DFT results

crystal; symmetry; theory; average volume per atom [Å³ per atom]; expt.
tetragonal Cd3Tl2Te4; I-42d, No. 122; r2SCAN+rVV10; 32.5; -
body-centered cubic P; -; r2SCAN+rVV10; 14.2; P (Cmce): volume = 19.03 Å³/atom (293 K, diffraction)
tetragonal BeB2Se4; I-42m, No. 121; r2SCAN; 16.9; -
orthorhombic WMnI5; C222_1, No. 20; r2SCAN+U+rVV10; 37.8; -
K2CoO3; Cmcm; r2SCAN; 19.9; -
rhombohedral Bi2AgRbSe4; R-3m, No. 166; r2SCAN+rVV10; 27.9; -
tetragonal In3Li2; P4/m, No. 83; PBEsol; 20.7; -
tetragonal RuUPN; P4/nmm, No. 129; r2SCAN; 15.4; -
hexagonal RhSb; P6_3/mmc, No. 194; PBE; 19.6; RhSb (Pnma): volume = 18.26 Å³/atom (diffraction)
hexagonal Be3TcW2; P6_3/mmc, No. 194; r2SCAN; 11.8; -
CuHf2N3; Cmc21; HSE06; 14.1; -
orthorhombic MnPbCs4S4; I222, No. 23; PBE; 37.3; -